DFT results

| formula | symmetry | system | measured | method | result |
|---|---|---|---|---|---|
| WMn3B4 | #6 | - | - | r²SCAN | formation energy -0.44 eV/atom |
| Ba2CdS3 | #62 | - | volume = 27.77 Å³/atom (diffraction) | r2SCAN+rVV10 | volume 27.9 Å³/atom |
| clinopyroxene magnesium metagermanate | #15 | - | - | r²SCAN | shear modulus 74 GPa; Young's modulus 186 GPa |
| Mg3MoN4 (010) surface | #31 | - | - | r²SCAN | ionization potential 4.78 eV |
| Mg5TeS4 | I4/mmm | - | - | r²SCAN | volume 19.5 Å³/atom |
| KGeH2 | #1 | - | - | the RPA on a reaction (on r2SCAN's orbitals) | energy to give off H2 by the RPA 0.04 eV per molecule |
| SmMn2Ge2 | #139 | - | - | r²SCAN | volume 18.6 Å³/atom |
| wurtzite MgSe | P63mc | - | MgSe (rock salt, Fm-3m): electronic permittivity = 5.9 | r²SCAN | electronic permittivity by r2SCAN 4.24 |
| NdNb2O6F | #74 | - | - | r²SCAN | formation energy -3.24 eV/atom |
| YAsS4 | P-1 | - | - | r2SCAN+rVV10 | shear modulus 13 GPa; Young's modulus 32 GPa |
| MgVO3 | Cmcm | - | - | G0W0 from HSE06 | least direct gap within one spin by G0W0 from HSE06 5.21 eV; splitting of the conduction edge between the spins by G0W0 from HSE06 0.00 eV; band gap by G0W0 from HSE06 5.20 eV; splitting of the valence edge between the spins by G0W0 from HSE06 0.00 eV |
| Zr3Ti2Si3 | #193 | - | - | PBEsol+DMFT at 600 K with a fixed double counting, paramagnetic | paramagnet's gap by DMFT 0.0 eV; mass enhancement by DMFT 1.15; electronic heat capacity coefficient γ by DMFT, per formula unit 10.4 mJ/(mol K²); largest instantaneous local moment along one axis by DMFT 1.63 μB; paramagnet's largest lasting local moment along one axis by DMFT 0.20 μB |
| Mn3(P2O7)2 | #14 | - | - | r2SCAN+U | density 3.34 g/cm³; energy above competing phases 24 meV/atom |
| Cu2HgGeSe2S2 | #42 | - | - | r²SCAN | volume 21.5 Å³/atom |
| HfSnF6 | Fm-3m | - | - | HSE | calculated least direct gap 5.76 eV |
| In5SnSb3Te (03-1) surface | #1 | - | - | r2SCAN+rVV10 | surface energy 0.53 J/m2 |
| Co3Ga2Sn2 | #71 | double counting: fixed, bands: pbesol, kelvin: 300 | - | PBEsol+DMFT at 300 K with a fixed double counting | magnetic ions' share of the states at the poorer edge of the gap by DMFT, taken as 0 if there is no gap or a wide band sets it 0.00 % |
| PbMg2Cl6 | #162 | - | - | r2SCAN, of the electrons alone, at long wavelengths | refractive index 1.814; birefringence 0.016 |
| Fe11O12 | P-1 | - | - | r2SCAN+U | largest atomic moment 3.88 μB; magnetisation 0.00 T; lead of parallel spins over the best other order -52 meV per magnetic atom |
| Ca4CdO5 | #12 | - | - | derived from DFT (r2SCAN) | band gap of the r2SCAN run from which G0W0 starts 3.60 eV |
| Ac3SiTe2 (010) surface | #70 | - | - | r2SCAN+rVV10 | surface energy 0.65 J/m2 |
| AgSb4Se7 | P-3m1 | - | - | r2SCAN+rVV10 | volume 25.8 Å³/atom |
| Al2SiSe | #122 | - | - | r²SCAN | magnetic moment 0.00 μB/atom |
| MnB4 | Pnnm | - | - | r²SCAN | formation energy -0.23 eV/atom |